- MnZr3N (space group #221): r2SCAN meta-GGA maximum local magnetic moment 4.15 Bohr magnetons, saturation magnetisation μ_0M_s 0.44 T, Fermi-level spin polarization magnitude 42 %, magnetic energy difference ΔE = E_other − E_FM (lowest-energy other order) 14 meV per magnetic atom
- ZnCu2Mn (space group #216): r2SCAN meta-GGA maximum local magnetic moment 3.78 Bohr magnetons, saturation magnetisation μ_0M_s 0.88 T, Fermi-level spin polarization magnitude 29 %, magnetic energy difference ΔE = E_other − E_FM (lowest-energy other order) 90 meV per magnetic atom
- ReCr2O6 (space group #136): r2SCAN+U maximum local magnetic moment 2.43 Bohr magnetons, saturation magnetisation μ_0M_s 0.88 T, magnetic energy difference ΔE = E_other − E_FM (lowest-energy other order) 7 meV per magnetic atom [measured: ordered moment 1.63 μB (for Cr, 2 K, neutron powder diffraction)]
- Co3TaSi2 (space group #191): r2SCAN meta-GGA (remark: the magnetic order is undecided) maximum local magnetic moment 0.32 Bohr magnetons, saturation magnetisation μ_0M_s 0.00 T, Fermi-level spin polarization magnitude 0.0 %, magnetic energy difference ΔE = E_other − E_FM (lowest-energy other order) -2 meV per magnetic atom
- Co2Ag3F7 (space group #42): r2SCAN+U maximum local magnetic moment 2.61 Bohr magnetons, saturation magnetisation μ_0M_s 0.00 T, magnetic energy difference ΔE = E_other − E_FM (lowest-energy other order) -46 meV per magnetic atom
- K2MoCl6 (space group I4/mmm): r2SCAN meta-GGA maximum local magnetic moment 1.34 Bohr magnetons, saturation magnetisation μ_0M_s 0.00 T
- RuPtF6 (space group #148): r2SCAN meta-GGA maximum local magnetic moment 1.16 Bohr magnetons, saturation magnetisation μ_0M_s 0.00 T, magnetic energy difference ΔE = E_other − E_FM (lowest-energy other order) -69 meV per magnetic atom
- NpMn2Si2 (space group I4/mmm): r2SCAN meta-GGA maximum local magnetic moment 3.67 Bohr magnetons, saturation magnetisation μ_0M_s 0.00 T, Fermi-level spin polarization magnitude 0.0 %, magnetic energy difference ΔE = E_other − E_FM (lowest-energy other order) -195 meV per magnetic atom